First-principles data

* SnSSe (space group C2/m), +2% uniaxial strain along [010]: GW (G0W0 from PBEsol) theoretical electronic band gap 1.03 eV; vs lab value: SnSSe (alloy, P-3m1): band gap 1.59 eV (nanostructure, diffuse reflectance)
* Cs2AgGaCl6 (space group P4/mmm), at 3 GPa: PBE theoretical electronic band gap 0.00 eV